Q: What does HISS+SOC give for Zn2SeTe (P3m1)?
A: The volume is 25.6 Å3/atom.

Task: estimate the DFT-LDA result for Sc2ZrIn (Pmmm, No. 47).
Answer: volume 21.3 Å3/atom

Task: estimate the GGA-PBEsol result for GaGeIO6 (P312, No. 149).
Answer: volume 12.3 Å3/atom

Task: estimate the GGA-PBEsol result for GaAl2N3 (Imm2, No. 44) (biaxially strained by -2% in the (001) plane).
Answer: volume 10.6 Å3/atom

Task: estimate the GGA-PBEsol result for WAlO4 (C2/m, No. 12) (biaxially strained by +0.5% in the (010) plane).
Answer: volume 10.0 Å3/atom
When unstrained WAlO4 (C2/m) is measured, the volume is 9.78 Å³/atom (diffraction).

Q: What does HSEsol give for Ag2In3 (P-3m1, No. 164)?
A: The volume is 22.1 Å3/atom.

Q: What does r2SCAN meta-GGA give for zircon LuVO4 (P = 6 GPa)?
A: The volume is 12.3 Å3/atom.
In experiments on LuVO4 (I41/amd) at ambient pressure, the volume is 12.80 Å³/atom (298 K, diffraction).

Q: What does PET-OMAD-S (machine-learned potential) give for MgSc2HfN4 (P2/m, No. 10)?
A: The volume is 11.1 Å3/atom.

Q: What does SG4 give for LuScZnIn (I4/mmm, No. 139)?
A: The volume is 21.0 Å3/atom.

Task: estimate the GGA-PBEsol result for ScKS2 (R-3m, No. 166).
Answer: volume 22.2 Å3/atom
In experiments on it, the volume is 22.76 Å³/atom (292 K, diffraction).

Q: What does HSE06 hybrid DFT give for FePt2Ni (P4/mmm, No. 123) (-2.25% [001] uniaxial strain)?
A: The volume is 13.7 Å3/atom.

Task: estimate the TM result for Ti2MoRu (P4/mmm, No. 123).
Answer: volume 15.0 Å3/atom

Task: estimate the MACE-MPA-0 (machine-learned potential) result for AuRhS2 (R-3m, No. 166).
Answer: volume 19.7 Å3/atom

Q: What does PET-OMat-S (machine-learned potential) give for Sc4FeRu3In4 (Imm2)?
A: The volume is 18.3 Å3/atom.

Task: estimate the GGA-PBEsol result for BaCa3CdTe5 (Cm, No. 8).
Answer: volume 32.4 Å3/atom

Q: What does HSE06 hybrid DFT give for LaPdSn (P-62m)?
A: The volume is 23.9 Å3/atom.

Task: estimate the GGA-PBEsol result for Sr2PtAuN (P4/mmm, No. 123).
Answer: volume 21.6 Å3/atom

Q: What does GGA-PBEsol give for Mg2SnGeN4 (Pc, No. 7)?
A: The volume is 12.8 Å3/atom.

Q: What does GGA-PBEsol give for Ag2ZnPbS4 (I-4) (-1.5% biaxial strain in the (001) plane)?
A: The volume is 22.8 Å3/atom.

Task: estimate the PET-OMat-S (machine-learned potential) result for B2 MnPd (biaxially strained by +2% in the (110) plane) (remark: not the ground state).
Answer: volume 15.5 Å3/atom
Experimentally, unstrained MnPd (Pm-3m) has a volume of 15.63 Å³/atom (diffraction).

Q: What does rMS-RPBEl give for LiLuTe2 (P-3m1, No. 164)?
A: The volume is 28.1 Å3/atom.

Q: What does LAK give for PbGe (P3m1, No. 156)?
A: The volume is 33.6 Å3/atom.

Q: What does GGA-PBEsol give for Nb3B2 (P4/mbm)?
A: The volume is 12.4 Å3/atom.

Q: What does HISS give for Ti2Cr (Cmcm, No. 63) (+2.4% [010] uniaxial strain)?
A: The volume is 15.3 Å3/atom.

Q: What does rigid-ion Morse (force field) give for CaAl2O4 (P21/m) (-0.8% biaxial strain in the (001) plane)?
A: The volume is 10.1 Å3/atom.
As measured, unstrained CaAl2O4 (P21/c) has a volume of 12.73 Å³/atom (diffraction).

Q: What does ωB97X give for CsKZnSiTe4 (I222, No. 23)?
A: The volume is 36.2 Å3/atom.

Q: What does SOGGA give for In6GaAs3Sb4 (Cm, No. 8) (P = 4 GPa)?
A: The volume is 28.4 Å3/atom.

Q: What does r2SCAN meta-GGA give for pyrite-type TiO2?
A: The volume is 9.6 Å3/atom.
Experimentally, TiO2 (P42/mnm) has a volume of 10.38 Å³/atom (diffraction).

Task: estimate the r2SCAN meta-GGA result for YAlTe2 (Pm) (remark: doubtful: this method may have relaxed the cell to another structure than the given one).
Answer: volume 26.9 Å3/atom

Q: What does r2SCAN meta-GGA give for rock salt BaTe?
A: The volume is 44.0 Å3/atom.
In the lab, it shows a volume of 42.62 Å³/atom (diffraction).

Q: What does HSE06 hybrid DFT give for Mg3Zn2Se2Te3 (Imm2, No. 44)?
A: The volume is 29.0 Å3/atom.

Q: What does rVV10 give for Bi3S3O2 (I4/mmm) (+1.5% uniaxial strain along [100])?
A: The volume is 21.7 Å3/atom.
Experimentally, unstrained Bi3S3O2 (I4/mmm) has a volume of 20.31 Å³/atom (diffraction).